Calculated properties

DFT (LDA) gives PtV$_{2}$Ge$_{4}$ (space group R$\bar{3}$m) a net spin moment of 0.00 μB/atom.

DFT-HSE06 predicts that TaFeCo4 (space group F-43m) has a net spin moment of 1.54 μB/atom.

DFT-PBEsol predicts that B2 TiCo has a net spin moment of 0.37 μB/atom.

PBE+U predicts that MnZr$_{3}$O$_{4}$F$_{6}$ (space group Fm$\bar{3}$m) has a net spin moment of 0.00 μB/atom.

DFT-PBEsol predicts that FeNi5 (space group Cmmm) (+1.5% uniaxial strain along [001]) has a net spin moment of 0.96 μB/atom.

PBEsol+SOC predicts that MnBeSe$_{2}$ (space group P$\bar{4}$m2) (UUD spin structure) has a net spin moment of 0.42 μB/atom.

DFT (LDA) gives MnCuCoAl (space group F-43m) a net spin moment of 0.93 μB/atom.

DFT-HSE06 gives ZnIrF$_{6}$ (space group R$\bar{3}$) a net spin moment of 0.12 μB/atom.

vdW-DF predicts that BaNi4O7 (space group P63/m) has a net spin moment of 0.32 μB/atom.

DFT-r2SCAN gives Pt$_{2}$NiAgCo$_{8}$ (space group P2/m) (+2% axial strain along [010] at fixed cross-section) a net spin moment of 1.42 μB/atom.

HISS predicts that Mg3MnO4 (space group Cmmm) (remark: not the ground state) has a net spin moment of 0.62 μB/atom.

optB88-vdW gives CuTiF6 (space group I4/m) a net spin moment of 0.12 μB/atom.

HSE03 predicts that Mo4ReS9Te (space group Cm) (-2.4% biaxial strain in the (001) plane) has a net spin moment of 0.05 μB/atom.

HISS predicts that UCuP2 (space group I4/mmm) has a net spin moment of 0.49 μB/atom. Experimentally, UCuP2 (I4/mmm) has a net moment of 0.245 μB/atom (by magnetic measurements, on a single crystal).

DFT-HSE06 gives Ba$_{2}$PrRuO$_{6}$ (space group I4/mmm) a net spin moment of 0.30 μB/atom.

WC predicts that La$_{6}$IrO$_{12}$ (space group R$\bar{3}$) has a net spin moment of 0.16 μB/atom.